DFT results

Formula	Symmetry	Case	Method	Atomic volume [Å³ per atom]	experimental value
CrSi2	P6422	-1.5% biaxial strain in the (0001) plane	DFT-PBE	11.7	unstrained CrSi2 (P6422): volume = 12.02 Å³/atom (diffraction)